First-principles data

Ac2NiPo6 [Amm2]; r²SCAN+rVV10, for the best-conducting or the mean polarisation (remark: above a zero of ε1 at 3.44 eV that is too damped to count); energy of the lowest plasmon for the best-conducting or the mean polarisation 12.75 eV
delafossite copper indium oxide; r2SCAN meta-GGA (remark: without LO-TO splitting); highest zone-center phonon frequency 671 cm-1; vs expt.: highest zone-centre phonon 678 cm⁻¹ (3-layer polytype, powder, Raman)
Sn2(BO3)Cl [P321]; r²SCAN with spin-orbit coupling; band gap with spin-orbit coupling in r2SCAN 3.12 eV
Ta4Sc2O2Se11 [P-1]; DFT (PBEsol); formation energy -1.2 eV/atom